## MgZnTe2 (space group P4/mmm)
r²SCAN results
calculated energy gap: 0.00 eV

## Ni2GeSi (space group Pmc2_1), [001] axis strained uniaxially by +2%
MACE-MPA-0 (machine-learned potential) results
E(ε) − E(0): 1.891 meV per atom
uniaxial tensile stress (negative in compression): 2.298 GPa

## In6Se5S, isolated sheet
PBE results
remark: doubtful
ionization potential (IP): 6.06 eV

## HfSiO4 (space group F-43m)
HSE06@PBE results
calculated energy gap: 6.39 eV
measured: HfSiO4 (amorphous): band gap 6.0 eV

## Fe3Co2Pt (space group Imma), +1% biaxial strain parallel to (001), zero out-of-plane strain
PBE results
remark: doubtful
E(ε) − E(0): 2.978 meV per atom

## 2H-SiC (space group P63mc), started as wurtzite
rev-vdW-DF2 results
relative energy E_rel (reference: R3m structure): 5.44 meV per atom

## Fe2Co3Ni3 (space group P-4m2), -1.6% (001) biaxial strain
PBEsol results
(001) out-of-plane strain: 1.942 %

## W4SSe7 (space group Pm), +1% biaxial strain parallel to (001), zero out-of-plane strain
PET-OMAD-S+D3(BJ) (machine-learned potential) results
E(ε) − E(0): 3.117 meV per atom
average in-plane stress (σxx + σyy)/2 (tensile > 0): 2.639 GPa

## Nb6PtAu (space group Pm-3), -2.4% (001) biaxial strain
r²SCAN results
calculated energy gap: 0.00 eV

## ZrSnSe4 (space group P-3m1), -1.2% (0001) biaxial strain
MACE-MPA-0+D3(BJ) (machine-learned potential) results
E(ε) − E(0): 2.842 meV per atom
average in-plane stress (σxx + σyy)/2 (tensile > 0): -1.557 GPa

## As2Se3, isolated sheet, uniaxially strained by +0.8% along a shortest lattice vector
LDA results
electron affinity χ: 4.04 eV

## LaCN (space group C2/m)
PBEsol results
remark: doubtful: the cell isn't fully relaxed
V/N: 16.3 Å³ per atom

## Ti2Pt2GeSi (space group R3m), +1% biaxial strain in the (11-20) plane
GLLB-SC results
directionally averaged hole effective mass (harmonic mean): 0.661 m_0

## MnP-type ZrTe (space group Pnma)
PBE results
length of lattice vector a: 7.411 Å
lattice parameter b: 3.784 Å
length of lattice vector c: 7.004 Å
crystal density: 7.399 g/cm3
mean nearest-neighbor separation: 2.880 Å
shortest Zr–neighbor distance in the first coordination shell: 2.880 Å
measured: a = 7.391, b = 3.772, c = 6.943 Å (293 K, diffraction, on the paper's own axes)

## Cd3Zn3S4Se2 (space group P3m1)
PBE results
V/N: 24.2 Å³ per atom

## NaTlF4 (space group R-3m)
GW (G0W0@PBE) results
calculated lowest direct bandgap: 5.975 eV